First-principles data

Formula, Symmetry, Case, Functional, Remark, Result, observed
HfSnSe4, Imma, -, AM05, -, calculated band gap 0.00 eV, -
BaNa2S2, P-3m1, -, PBE0, -, calculated band gap 4.77 eV, -
Cd2ZnF6, Immm, external pressure of 6 GPa, rev-vdW-DF2, -, volume 11.9 Å³/atom, -
Cs2LiIrC6N6, Fm-3m, -, LDA, -, volume 17.9 Å³/atom, volume 19.25 Å³/atom (diffraction)
Sn2C3, R-3m, -, PET-OMat-S (machine-learned potential), doubtful: it includes the strain energy of another functional's geometry, formation energy 1.07 eV/atom, -
MgZnO2, P3m1, biaxially strained by +1.6% in the (0001) plane, PET-MAD-S 1.6 (machine-learned potential), -, "energy relative to the unstrained cell 3.642 meV/atom; mean in-plane stress, positive in tension 2.988 GPa", -
AgAuO, Cmme, -, PBEsol, -, electron effective mass 0.42 m_e, -
LiMgH2, P4/mmm, -, WC, -, density of states within about 0.2 eV of the Fermi level 0.210 states/eV per atom; mean Fermi velocity 6.520 10⁵ m/s, -
Ir2Ni2SiGe, P3m1, external pressure of 2.5 GPa, PBE, -, density of states within about 0.2 eV of the Fermi level 0.595 states/eV per atom, -
ScAl2B5As8, Cm, -, PBEsol, -, volume 16.8 Å³/atom, -
RbKCl2, P4/mmm, +1% [100] uniaxial strain, r2SCAN, -, volume 34.0 Å³/atom, -
Ge5Si7, P3m1, -, SevenNet-l3i5 (machine-learned potential), -, bulk modulus 82 GPa, -
GeSi4C5, Cm, at 8 GPa, PBE, doubtful, electron effective mass 0.30 m_e, -
silver(I) carbonate, C2/c, -, r²SCAN+D3(BJ), doubtful, hole mass (harmonic mean over directions) 2.619 m_e, -
η-diiron carbide, -, ferromagnetic order, PBE, doubtful: it includes the strain energy of another functional's geometry, formation energy 0.06 eV/atom, Fe2C (phase not stated): formation enthalpy 20.6 kJ/mol (298 K)
hafnium(IV) telluride, -, "sheet, lattice fixed to that of VTe2", LDA, -, work function 4.53 eV, -